Calculated properties

crystal  symmetry  functional  volume per atom [Å^3/atom]  lab value
Sc3AsS2  #164  BEEF-vdW  18.9  -
dialuminum trisulfide (Al2S3)  #9  PET-OMAD-S+D3(BJ) (machine-learned potential)  20.1  -
barium zinc oxide (BaZnO2)  #63  PET-OMAD-S+D3(BJ) (machine-learned potential)  14.8  BaZnO2 (P3121): volume 16.84 Å³/atom (diffraction)
BaSrCu3O5  Amm2  HISS+SOC  13.9  -